Computed values

RhCo (R-3m), (10-10) surface, 3.8 Å film by LDA -> net spin moment 1.22 μB/atom
orthorhombic CrI₂, freestanding sheet, number of layers: 1 by r2SCAN+rVV10 -> net spin moment 1.33 μB/atom
(100)-oriented Zr₅CN₄ surface (C2/m, monoclinic), slab thickness = 18.7 Å by PET-OMAD-S (machine-learned potential) -> E_surf 2.86 J/m^2
TlInTe₅ (I4̄, tetragonal) by MACE-MPA-0 (machine-learned potential) -> cell volume per atom 36.1 A^3/atom
(110)-oriented RhSb₃ surface (Im3̄, cubic), slab thickness = 16.3 Å by PET-OMat-S+D3(BJ) (machine-learned potential) -> E_surf 1.29 J/m^2
MgCd₂ZnS₄ (Amm2, orthorhombic) by PBE -> B0 53 GPa
ZrAs₂ (Pnma, orthorhombic), neutral missing zirconium atom, 24-atom simulation cell, Zr-rich chemical potentials by vdW-DF-cx (remark: doubtful: it includes the strain energy of another functional's geometry) -> formation energy E_f 4.23 eV
CuAlCr4S8 (I-4m2) by RPBE -> highest spin magnetic moment among all atomic sites 2.749 μB; vs measured: CuAlCr4S8 (orthorhombic distorted breathing pyrochlore, Imm2): ordered moment = 2.2 μB (for Cr, 2 K, powder neutron diffraction)
W₂Te₃S (Cm, monoclinic) by r2SCAN+rVV10 (remark: doubtful: two programs disagree under rev-vdW-DF2) -> hole conductivity effective mass (directional harmonic mean) 1.295 m0
matlockite-type BaHCl, neutral missing hydrogen atom, 24-atom supercell, referenced to the pure elements by PBEsol -> formation energy E_f 1.25 eV
In2Al3As5 (Cm), neutral As vacancy (next to 4 Al), 30-atom cell, from the pure elements by PBEsol -> formation energy E_f 3.94 eV
TiIn (Imma, orthorhombic) by WC (remark: doubtful: it includes the strain energy of another functional's geometry) -> alloy formation energy referenced to the P63/mmc phases of titanium and indium -147.6 meV atom⁻¹
Zr₄WC₅ (R3̄m, rhombohedral), neutral missing carbon atom (site 2 of 3), 30-atom supercell, referenced to the pure elements by PBE -> formation energy E_f 1.02 eV
4H-SiC, boron-for-carbon substitution (site 2 of 2), substituted fraction x = 1/16 by PBEsol -> unit-cell parameter a 3.086 Å, c-axis lattice parameter 10.16 Å, average of the 4 shortest interatomic distances from the doping site 1.945 Å, per-atom volume change ΔV/V0 1.359 %
RuCoSi2 (P21), (100) surface, 13.8 Å film by LDA -> N(E) within ~0.2 eV of EF 0.593 states/eV per atom, spin polarization near EF -7.09 %, highest spin magnetic moment among all atomic sites 0.456 μB
MoIrCuAl6 (I4mm), (100) surface, 6.0 Å film by PBE (remark: doubtful: it includes the strain energy of another functional's geometry) -> E_surf 1.36 J/m^2
IrCo₂Ni (P3m1, trigonal) by PBE (remark: doubtful: it includes the strain energy of another functional's geometry) -> ΔHf 0.07 eV per atom
(001)-oriented SnGeO₄ surface (I4₁/a, tetragonal), slab thickness = 8.2 Å by PBE -> conduction band minimum below the vacuum level 6.73 eV
AlIn (P4/mmm) by PBEsol -> calculated bandgap energy 0.00 eV
MnAs (Pnma), (001) surface, 11.9 Å film by PBEsol -> E_surf 1.66 J/m^2
YLuAl2O6 (R32) by PBEsol -> calculated bandgap energy 5.30 eV
TiWCN (P3m1, trigonal) by HSEsol -> highest spin magnetic moment among all atomic sites 0.726 μB
(0001)-oriented β-Si₃N₄ surface (P6₃/m, hexagonal), slab thickness = 5.8 Å by PBE -> valence band maximum below the vacuum level 6.17 eV
CaGeN₂ (I4̄2d, tetragonal) by PET-MAD-S 1.6 (machine-learned potential) -> cell volume per atom 13.2 A^3/atom